First-principles data

compound & space group & system & experimental value & theory & remark & average volume per atom [Å³ per atom] \\
\hline
HfGe3O8 & Amm2 & - & - & DFT (PBEsol) & - & 10 \\
LuNi2B2C & I4/mmm & under biaxial strain of +1% in the (110) plane & - & r2SCAN meta-GGA & - & 11 \\
SrPbTi2O6 & Pmm2 & - & - & DFT (PBE) & - & 14 \\
EuNi3C & Imma & - & - & PBE+U & - & 14 \\
WTi3Si4 & Pmm2 & under biaxial strain of -1% in the (010) plane & - & DFT (PBEsol) & - & 14 \\
delta-WN & P-6m2 & - & volume 10.23 Å³/atom (diffraction) & AM05 & - & 10 \\
Mg2GeSiN4 & Pc & - & - & r2SCAN meta-GGA & - & 11 \\
Fe2CoPd & P4/mmm & - & - & PET-OMat-S (machine-learned potential) & - & 13 \\
Ti2AgAl5 & P2 & - & - & r2SCAN meta-GGA & - & 16 \\
Mg3ScAg4 & Im-3m & - & - & PET-MAD-S 1.6 (machine-learned potential) & - & 19 \\
NbSSe & P-6m2 & 5% unlike-species pairs, P-6m2 ordering & - & GFN1-xTB (tight binding) & - & 17 \\
ZnSnO2 & P4mm & - & - & vdW-DF2 & - & 19 \\
CaTa2O6 & P42/mnm & - & CaTa2O6 (Pnma): volume 12.41 Å³/atom (diffraction) & CHGNet 0.3.0 (machine-learned potential) & - & 13 \\
B2 YZn & Pm-3m & - & volume 22.56 Å³/atom (diffraction) & DFT (PBEsol) & - & 22 \\
MnFe4Ni5 & P2/m & - & - & MACE-MPA-0 (machine-learned potential) & - & 11 \\
tetragonal SrRuO3 & I4/mcm & +2.4% axial strain in the [100] direction & unstrained SrRuO3 (Pnma): volume 12.08 Å³/atom (diffraction) & MACE-MPA-0 (machine-learned potential) & - & 13 \\
EuRh4B & P6/mmm & - & - & PBE+U & - & 16 \\
SnSi7 & Pm & under biaxial strain of +0.75% in the (100) plane & - & PET-OMat-S (machine-learned potential) & - & 22 \\
Sr2BiVO6 & I4mm & - & - & PBE+U & - & 16 \\
Mo4SSe6Te & Pm & - & - & GFN1-xTB (tight binding) & doubtful: it relaxed to a cell whose proportions differ from the given one's by over 8% & 20 \\
Hf2TiCrN4 & P2/m & under biaxial strain of +1% in the (100) plane & - & DFT (PBE) & - & 11 \\
In4YSc3N8 & P3m1 & under biaxial strain of -2% in the (11-20) plane & - & DFT (PBEsol) & - & 15 \\
2H-InAs & - & - & InAs (F-43m): volume 27.79 Å³/atom (diffraction) & SevenNet-l3i5 (machine-learned potential) & - & 30 \\
SbOCl3 & P42/mnm & pressurized to 1.5 GPa & - & PET-MAD-S 1.6+D3(BJ) (machine-learned potential) & - & 21 \\